## ordered Sn₀.₂₅Si₀.₇₅C (P4̄3m, cubic)
MS2 results
conduction-band effective mass: 0.51 m_0

## Mo₂W₂Se₃Te₅ (Pm, monoclinic)
optB88-vdW results
theoretical E_g: 0.00 eV

## Mo₂TaCN₂ (Amm2, orthorhombic)
GGA-PBE results
ρ: 10.85 g/cm³
mean NN distance: 2.201 Å
unit-cell parameter a: 2.839 Å
cell parameter along the b axis: 8.771 Å
length of lattice vector c: 5.072 Å
⟨d⟩ from the Mo site to its 6 NNs: 2.205 Å

## Ga₂CdPdBa (P4/nmm, tetragonal)
MACE-MPA-0 (machine-learned potential) results
G_H: 18.19 GPa
isotropic Young's modulus in the Voigt–Reuss–Hill (VRH) scheme: 48.21 GPa
elastic stiffness coefficient c11: 76.61 GPa
elastic stiffness coefficient c12: 18.42 GPa
elastic stiffness coefficient c13: 40.05 GPa
elastic stiffness coefficient c33: 65.17 GPa

## Ti₂ZrBa₃O₉ (P4mm, tetragonal)
HSE06 hybrid DFT results
theoretical E_g: 3.23 eV

## AlCu₇ (R3̄m, rhombohedral), -1.6% (112̄0) biaxial strain
GGA-PBEsol results
density of states within about 0.2 eV of the Fermi energy: 0.295 states/eV per atom
E_strain: 4.890 meV/atom
average of the two in-plane principal stresses (tension taken as positive): -3.956 GPa

## Ge₂PtS₃Se₃, 2D sheet, fixed Sn₂PtS₃Se₃ cell
GGA-PBE results
theoretical minimum direct band gap: 0.787 eV

## MgPb (Pmma), +3% biaxial strain in the (001) plane
GGA-PBEsol results
longest Mg bond length in the first coordination shell: 3.788 Å
(001) out-of-plane strain: -3.712 %

## PdCuAl4 (P4/mmm)
PET-OMat-S (machine-learned potential) results
remark: without LO-TO splitting
maximum zone-center phonon frequency (no LO-TO splitting): 335 cm^-1

## GdBN2 (R-3c)
PBE+U results
magnetization M: 0.00 Bohr magnetons per atom

## AlGaInN₃ (P3m1, trigonal)
GGA-PBEsol results
unit-cell parameter a: 3.261 Å
length of lattice vector c: 8.066 Å
ρ: 5.670 g/cm³
mean NN distance: 1.941 Å

## CaPb₂I₆ (P3m1, trigonal), +0.75% (0001) biaxial strain
DFT-LDA results
conduction-band effective mass: 0.31 m_0

## titanium nitride, +1% [110] uniaxial strain, lateral dimensions fixed
DFT-LDA results
density of states within about 0.2 eV of the Fermi energy: 0.412 states/eV per atom
average Fermi velocity: 7.158 10⁵ m/s

## Ag3IBr2 (P-3m1)
DFT-LDA results
volume per atom: 23.6 Å^3/atom

## MnZrSr₂O₆ (P4/mmm, tetragonal)
SevenNet-l3i5 (machine-learned potential) results
remark: not the ground state
volume per atom: 13.4 Å^3/atom

## PtSn₂ZrS₈ (C2/m, monoclinic)
rSCAN results
remark: doubtful: it includes the strain energy of another functional's geometry
formation energy: -0.76 eV atom⁻¹

## CrCoSeTe (P3m1)
MACE-MPA-0 (machine-learned potential) results
elastic stiffness coefficient c44: 29.44 GPa
polycrystalline Poisson's ratio ν (Hill average): 0.344
longitudinal sound velocity v_l (polycrystalline): 3.900 km s⁻¹
polycrystalline transverse sound velocity: 1.901 km s⁻¹
Debye temperature from elastic constants: 241.5 K

## chromium(III) oxide (R3̄c, rhombohedral), at a pressure of 7.5 GPa
rev-vdW-DF2 results
theoretical E_g: 1.42 eV
experiment: Cr2O3 (eskolaite, R-3c) at ambient pressure: band gap 3.5 eV

## Ti2CN (R-3m), at 7.5 GPa
GFN1-xTB (tight binding) results
volume per atom: 9.2 Å^3/atom

## ZrGeSi₂O₈ (C2, monoclinic), -3% (100) biaxial strain
SevenNet-0 (machine-learned potential) results
volume per atom: 17.3 Å^3/atom

## NbN (I41md)
MACE-MPA-0 (machine-learned potential) results
elastic stiffness coefficient c44: 157.8 GPa
polycrystalline Poisson's ratio ν (Hill average): 0.302
longitudinal sound velocity v_l (polycrystalline): 8.408 km s⁻¹
polycrystalline transverse sound velocity: 4.477 km s⁻¹
Debye temperature from elastic constants: 669.6 K
experiment: NbN (hexagonal epsilon-NbN, P63/mmc): Poisson's ratio 0.272 (ceramic, 300 K, ultrasonic interferometry), longitudinal speed of sound 8.77 km/s (ceramic, 300 K, ultrasonic interferometry), transverse speed of sound 4.91 km/s (ceramic, 300 K, ultrasonic interferometry), Debye temperature 738 K (ceramic, 300 K, from elastic constants, ultrasonic interferometry)

## ordered Hg₀.₂₅Zn₀.₇₅S (Pm, monoclinic), at a pressure of 1.5 GPa
GGA-PBEsol results
lowest ω_opt(Γ) (< 0 if imaginary): 25.56 cm^-1

## Al₃Mg₂La (P6/mmm, hexagonal)
MACE-MPA-0 (machine-learned potential) results
bulk elastic modulus: 57 GPa

## ordered Si₀.₅Ge₀.₁₂₅Sn₀.₃₇₅ (Cm, monoclinic), -4.5% (001) biaxial strain
r2SCAN meta-GGA results
density of states within about 0.2 eV of the Fermi energy: 0.165 states/eV per atom
E_strain: 42.31 meV/atom
average of the two in-plane principal stresses (tension taken as positive): -5.899 GPa

## AlGa₂N₃ (P3m1, trigonal)
PET-MAD-S 1.6+D3(BJ) (machine-learned potential) results
volume per atom: 11.0 Å^3/atom

## hafnium silicate (P4̄m2, tetragonal)
GGA-PBEsol results
volume per atom: 9.8 Å^3/atom
experiment: HfSiO4 (I41/amd): volume 10.73 Å³/atom (diffraction)

## Zr₂LaNaO₆ (P4/mmm, tetragonal)
GW (G0W0@PBE) results
theoretical minimum direct band gap: 4.735 eV

## PdCoGe (P6̄2m, hexagonal)
GGA-PBE results
magnetization M: 0.27 Bohr magnetons per atom

## In₈Cu₅Au₃ (P3̄m1, trigonal)
r2SCAN meta-GGA results
density of states within about 0.4 eV of the Fermi energy: 0.390 states/eV per atom

## MnFeNi6 (P4/mmm)
MACE-MPA-0 (machine-learned potential) results
bulk elastic modulus: 197 GPa

## ordered Mg₀.₄Zn₀.₆O (Cm, monoclinic), -1% (001) biaxial strain
r2SCAN meta-GGA results
remark: doubtful
orientationally averaged effective hole mass (harmonic average): 0.845 m_0

## wurtzite indium phosphide (P6₃mc, hexagonal), uniaxial [0001] strain of +3%
PET-OMat-S (machine-learned potential) results
volume per atom: 26.9 Å^3/atom
experiment: unstrained InP (F-43m): volume 25.27 Å³/atom (diffraction)